We ran PBE+D4 on cubic GaSb and found that its formation energy from the elements is -0.11 eV per atom. When GaSb (F-43m) is measured, the formation enthalpy is -41.8 kJ/mol (298 K).
When the (100) surface of PbCdTe2 (Pmn21) (4.6 Å film) is calculated with PBE, the ⟨dNN⟩ is 2.988 Å, the distance between the top and bottom atomic planes of the slab is 3.111 Å and the minimum distance between any two atoms is 2.906 Å.
When a tetragonal AgO4I(100) slab (#121) (thickness t = 5.2 Å) is calculated with PBEsol, the VBM depth below vacuum is 6.96 eV.
When Co substituting for Pd in Hf2PdAl3 (R-3m) (1 in 4) is calculated with WC, the average DOS within approximately ±0.4 eV of the Fermi level is 0.805 states/eV per atom.
We ran PBEsol+U on Cu substituting for Mg in perovskite KMgF3 (Pm-3m) (1 in 8) and found that its cell spin magnetic moment is 0.999 μ_B and its maximum local spin moment is 0.753 μ_B.
When rhombohedral BiI3 (R-3) is calculated with HSE06@PBE, the calculated Eg^dir is 3.064 eV. In experiments on BiI3 (R-3), the smallest direct gap is 1.96 eV (single crystal, spectroscopic ellipsometry).
When the (100) surface of Hg5Se4Te (I-4m2) (4.4 Å film) is calculated with PBEsol, the E_vac − E_CBM is 4.18 eV.
We ran LDA on the (001) facet of tetragonal TaNb2C3 (tantalum niobium carbide) (#139) (thickness t = 20.0 Å) and found that its calculated band gap Eg is 0.00 eV.
We ran PBE on a CdSb-type ZnAs(001) slab (thickness t = 7.6 Å) and found that its ⟨dNN⟩ is 2.455 Å, its distance between the top and bottom atomic planes of the slab is 5.635 Å and its minimum distance between any two atoms is 2.416 Å.
We ran HSE06 on the (110) surface of rock-salt BaTe (Fm-3m) (9.8 Å film) and found that its VBM depth below vacuum is 4.50 eV. In the lab, BaTe (cubic, Fm-3m) shows an ionisation energy of 4.8 eV (298 K, photoelectric threshold).
When hexagonal MoSeTe (#186) is calculated with LDA (remark: doubtful: it includes the strain energy of another functional's geometry), the formation energy from the elements is -0.45 eV per atom.
We ran PET-OMat-S (machine-learned potential) on the P_Si defect in tetragonal Sn2Ge5Si (#82) (1 of 4 replaced) and found that its substitution energy E_sub is 0.15 eV.
When the Ge_P defect (next to 3 Ga and 1 In) in monoclinic InGa2P3 (indium gallium phosphide) (#8) (in-plane biaxial strain of -3.6%, (11-20) orientation (pseudocubic {110}), 1-in-12 substitution) is calculated with PW91 (remark: doubtful: it includes the strain energy of another functional's geometry), the substitution energy E_sub is 1.47 eV.
We ran LDA on the (11-20) facet of trigonal Co2NiSi6 (cobalt nickel silicide) (#164) (thickness t = 5.6 Å) and found that its vacuum work function is 5.03 eV.
We ran PBE+D3(BJ) on a two-dimensional (2D) nanosheet of monoclinic In2SeS (#11) (2-layer slab) and found that its ⟨dNN⟩ is 2.613 Å, its thickness between the outermost atoms is 7.930 Å and its mean spacing of neighbouring layers is 4.522 Å.
When Na8MgIn3Pb4 (P-6m2) is calculated with PET-OMAD-S (machine-learned potential), the mean atomic volume is 29.6 Å^3/atom.